LDA predicts that MoW [Cmmm, No. 65] (under biaxial strain of +1.6% in the (100) plane) has an electronic density of states near the Fermi level (within about 0.2 eV) of 0.560 states/eV per atom, an average v_F of 7.701 10⁵ m/s and a ⟨σ_∥⟩ (tension positive) of 8.889 GPa.

MACE-MPA-0 (machine-learned potential) predicts that Si4C3Ge [P3m1, No. 156] (remark: doubtful: it includes the strain energy of another functional's geometry) has an enthalpy of formation of 0.0 eV/atom.

r²SCAN predicts that rock-salt ZrN [Fm-3m] has a V/N of 12 Å3/atom. When it is measured, the volume is 11.99 Å³/atom (diffraction).

MACE-MPA-0 (machine-learned potential) gives Zn2Cd4SSe5 [P3m1, No. 156] (under biaxial strain of -1.5% in the (0001) plane) an E(ε) − E(0) of 3.299 meV atom⁻¹ and a ⟨σ_∥⟩ (tension positive) of -1.314 GPa.

PET-OMat-S (machine-learned potential) predicts that Re6SiGeC2 [P4/mmm, No. 123] (remark: without LO-TO splitting) has a highest phonon wavenumber at q = 0 (without LO–TO splitting) of 816 cm^-1.

PW91 gives low quartz (silicon(IV) oxide) (+3% axial strain along [0001] at fixed cross-section) an electron effective mass m* of 0.51 m0. When SiO2 (amorphous) is measured, the electron mass is 0.5 m_e (film, tunnelling effective mass, thermally grown thin oxide, Fowler-Nordheim tunnelling).

r²SCAN predicts that FeSnGe [Ima2, No. 46] (FM spin arrangement) has a net magnetization of 0.6 μB/atom.

HSE06@PBE gives AgBiSeTe [R3m, No. 160] a theoretical direct band gap of 1.322 eV.